PET-MAD-S 1.6 (machine-learned potential) predicts that hcp magnesium (space group No. 194) has a volume per atom of 22.8 Å³ per atom. Measurements on Mg (P63/mmc) find a volume of 23.24 Å³/atom (diffraction).
PET-MAD-S 1.6 (machine-learned potential) gives In6Se7 (space group No. 11) a volume per atom of 26.3 Å³ per atom. In experiments on In6Se7 (P21), the volume is 25.55 Å³/atom (diffraction).
PBEsol predicts that CdPbS2O6 (space group No. 6) (biaxially strained by -0.75% in the (001) plane) has a volume per atom of 13.3 Å³ per atom.
r2SCAN predicts that Ga2NP (space group No. 115) has a volume per atom of 15.5 Å³ per atom.
LDA predicts that 2H-lead iodide (space group No. 164) (biaxially strained by -1.5% in the (0001) plane) has a volume per atom of 38.5 Å³ per atom. Measurements on unstrained PbI2 (P-3m1) find a volume of 41.79 Å³/atom (diffraction).
SevenNet-0 (machine-learned potential) gives TiLi8O6 (space group No. 148) a volume per atom of 8.5 Å³ per atom.
PBEsol gives Y2Sc3InN6 (space group P3m1) a volume per atom of 12.4 Å³ per atom.
PBE gives Ag2Ba2CSe (space group No. 187) (under an applied pressure of 1.5 GPa) a volume per atom of 24.9 Å³ per atom.
PBE predicts that BaCaTiNbO6 (space group P4mm) (at 10 GPa) has a volume per atom of 12.3 Å³ per atom.
PBE predicts that AlIn2SbAs2 (space group No. 119) (biaxially strained by -2% in the (001) plane) has a volume per atom of 28.9 Å³ per atom.
LDA predicts that Au4V (space group No. 87) (biaxially strained by -2.4% in the (110) plane) has a volume per atom of 15.8 Å³ per atom.
SevenNet-0 (machine-learned potential) predicts that rock-salt rubidium bromide has a volume per atom of 42.9 Å³ per atom. As measured, it has a volume of 40.65 Å³/atom (diffraction).
PBEsol predicts that CrFeSi2 (space group No. 4) (+1.5% uniaxial deformation along [100]) has a volume per atom of 11.3 Å³ per atom.
MEAM (force field) gives Ni5Fe2Mn (space group No. 21) a volume per atom of 11.4 Å³ per atom.
PBE gives L11 CuPt (space group R-3m) a volume per atom of 14.0 Å³ per atom.
SevenNet-l3i5 (machine-learned potential) predicts that SrHg (space group Pm-3m) has a volume per atom of 32.5 Å³ per atom. Measurements on SrHg (Pm-3m) find a volume of 30.93 Å³/atom (diffraction).